MACE-MPA-0 (machine-learned potential) run on calcium magnesium antimonide CaMg2Sb2 in P-3m1, #164 finished: formation energy = -0.72 eV atom⁻¹
MACE-MPA-0 (machine-learned potential) run on strontium tin zirconium oxide SrSnZr2O6 in P4/mmm, #123 finished: formation energy = -2.88 eV atom⁻¹
PET-MAD-S 1.6 (machine-learned potential) run on SnSi3CGe3 in Cm, #8 finished: formation energy = 0.24 eV atom⁻¹
DFT-LDA run on Y2Sc2Al3N7 in R-3m (remark: doubtful: it includes the strain energy of another functional's geometry) finished: formation energy = -1.82 eV atom⁻¹
optB88-vdW run on rock-salt SiC in Fm-3m, #225 (remark: doubtful: it includes the strain energy of another functional's geometry) finished: formation energy = 0.56 eV atom⁻¹ [experimental value: SiC (3C, F-43m): formation enthalpy = -62.7 kJ/mol (298 K)]
GGA-PBEsol run on strontium hafnium niobium oxide Sr2HfNbO6 in P4/mmm, #123 (remark: doubtful: it includes the strain energy of another functional's geometry) finished: formation energy = -3.13 eV atom⁻¹
GGA-PBE run on cadmium sulfide CdS in P3121, #152 finished: formation energy = -0.52 eV atom⁻¹ [experimental value: CdS (hexagonal, P63mc): formation enthalpy = -161.9 kJ/mol]
GGA-PBE run on ordered PbS0.75Se0.25 in C2/m, #12 finished: formation energy = -0.55 eV atom⁻¹
PET-OMat-S (machine-learned potential) run on cesium mercury molybdenum sulfide CsHgMoS4 in F-43m, #216 finished: formation energy = -0.38 eV atom⁻¹
GGA-PBE run on barium cadmium antimonide BaCd2Sb2 in P-3m1, #164 finished: formation energy = -0.56 eV atom⁻¹
GGA-PBE run on barium zirconium lead oxide Ba2ZrPbO6 in P4/mmm, #123 finished: formation energy = -2.50 eV atom⁻¹
PET-OMat-S (machine-learned potential) run on Cu2PI in R-3m, #166 finished: formation energy = 0.14 eV atom⁻¹
PET-OMat-S (machine-learned potential) run on tantalum niobium titanium nitride TaNbTiN3 in P-62c, #190 finished: formation energy = -1.29 eV atom⁻¹
PBE+D3(BJ) run on Mo2Re2S7Se in P3m1 finished: formation energy = -0.68 eV atom⁻¹
PBE+U run on lithium lead nickel fluoride LiPbNiF6 in P-31c, #163 finished: formation energy = -2.55 eV atom⁻¹
PET-MAD-S 1.6 (machine-learned potential) run on ordered AlP0.5As0.5 in R3m, #160 finished: formation energy = -0.67 eV atom⁻¹
MACE-MPA-0 (machine-learned potential) run on Fe4Mn intermetallic in Fmmm, #69 finished: formation energy = 0.03 eV atom⁻¹
WC run on LiBeBi in P4/nmm finished: formation energy = -0.04 eV atom⁻¹
GGA-PBE run on manganese cadmium gallium carbide Mn6CdGaC2 in P4/mmm, #123 finished: formation energy = -0.07 eV atom⁻¹
GGA-PBEsol run on hafnium niobium chromium nitride Hf2Nb2CrN5 in R3m, #160 finished: formation energy = -1.39 eV atom⁻¹
DFT-LDA run on Cd7Sn intermetallic in P4/mmm, #123 finished: formation energy = 0.04 eV atom⁻¹
rVV10 run on Si4C3Ge in R3m, #160 finished: formation energy = 0.05 eV atom⁻¹
PBE+D3(BJ) run on PbZrO2Br2 in P4mm finished: formation energy = -2.03 eV atom⁻¹
rev-vdW-DF2 run on Cu2ZnSnSe4 in P4mm finished: formation energy = -0.05 eV atom⁻¹ [experimental value: Cu2ZnSnSe4 (I-4): formation enthalpy = -0.5079 eV/atom (calorimetry of direct synthesis from the elements)]